{"compound": "r-boron nitride", "method": "rev-vdW-DF2", "volume [Å³/atom]": 8.8, "measured": "BN (F-43m): volume = 5.91 Å³/atom (diffraction)"}
{"compound": "Bi2Sb2Se3Te3", "space_group": "Cm", "system": "isolated sheet, 3 ML", "method": "HSE06@PBE", "calculated smallest direct gap [eV]": 0.576}
{"compound": "(11-20) ordered Mg0.5Cd0.5Se surface", "space_group": "P3m1", "system": "8.6 Å slab", "method": "PBEsol", "remark": "doubtful: it includes the strain energy of another functional's geometry", "surface energy [J/m2]": 0.37}
{"compound": "(110) VWSi4 surface", "space_group": "C2/m", "system": "11.7 Å slab", "method": "PET-OMAD-S (machine-learned potential)", "surface energy [J/m2]": 2.44}
{"compound": "rock-salt zirconium carbide", "system": "N_C defect, substituted fraction x = 1/16", "method": "rev-vdW-DF2", "density of states within about 0.4 eV of the Fermi level [states/eV per atom]": 0.163}
{"compound": "3R-tantalum disulfide", "system": "isolated sheet, 2 ML", "method": "PBE", "work function [eV]": 5.97, "measured": "TaS2 (P63/mmc): work function = 5.6 eV"}
{"compound": "(11-20) zinc silicon nitride surface", "space_group": "P3m1", "system": "7.7 Å slab", "method": "PBE", "surface energy [J/m2]": 0.94}
{"compound": "1T-hafnium disulfide", "system": "Sn_Hf defect, substituted fraction x = 1/9", "method": "PBE+D3(BJ)", "lattice constant a [Å]": 3.610, "lattice constant c [Å]": 5.772, "mean distance from the doped site to its 6 nearest neighbours [Å]": 2.576, "change in volume per atom [%]": 0.888}
{"compound": "(100) orthorhombic copper germanium selenide surface", "system": "6.0 Å slab", "method": "PBEsol", "mean distance to the nearest neighbour [Å]": 2.347, "distance between the film's outermost nuclei [Å]": 4.481, "shortest distance between two atoms [Å]": 2.321}
{"compound": "(001) cubic niobium carbide surface", "system": "13.4 Å slab", "method": "r2SCAN", "work function [eV]": 3.69, "measured": "NbC (Fm-3m): work function = 3.8 eV"}
{"compound": "NaTiSi2O6", "space_group": "C2/c", "system": "neutral O vacancy (site 2 of 3), 40-atom cell", "method": "PBE", "largest shift of a host atom [Å]": 0.220}
{"compound": "alpha-germanium selenide", "system": "isolated sheet, 3 ML", "method": "rev-vdW-DF2", "calculated band gap [eV]": 0.90, "measured": "GeSe (Pnma): band gap = 1.26 eV (nanostructure, 4 layers, diffuse reflectance)"}
{"compound": "Zr2GeSiO8", "space_group": "Pm", "method": "PBE0@PBE", "calculated band gap [eV]": 5.04}
{"compound": "HfPtS4", "space_group": "P2/m", "system": "isolated sheet, 1-layer", "method": "PBE+D3(BJ)", "remark": "doubtful: the cell's symmetry or starting geometry may have kept it from a lower structure", "electron affinity [eV]": 5.13}
{"compound": "LiCaH3", "space_group": "Pm-3m", "method": "LDA", "mean electron effective mass [m_e]": 0.45}
{"compound": "(100) epsilon-Ag3Sn surface", "system": "9.8 Å slab", "method": "LDA (VWN)", "density of states within about 0.2 eV of the Fermi level [states/eV per atom]": 0.278}